- YAlO₃ [Pnma]: rVV10 heat of formation -3.53 eV per atom; vs lab value: formation enthalpy -1813.4 kJ/mol (perovskite, 298 K)
- CaZn₂N₂ [P3̄m1]: DFT-PBEsol lattice parameter a 3.424 Å, c lattice constant 5.942 Å; vs lab value: a = 3.464, c = 6.01 Å (powder X-ray diffraction)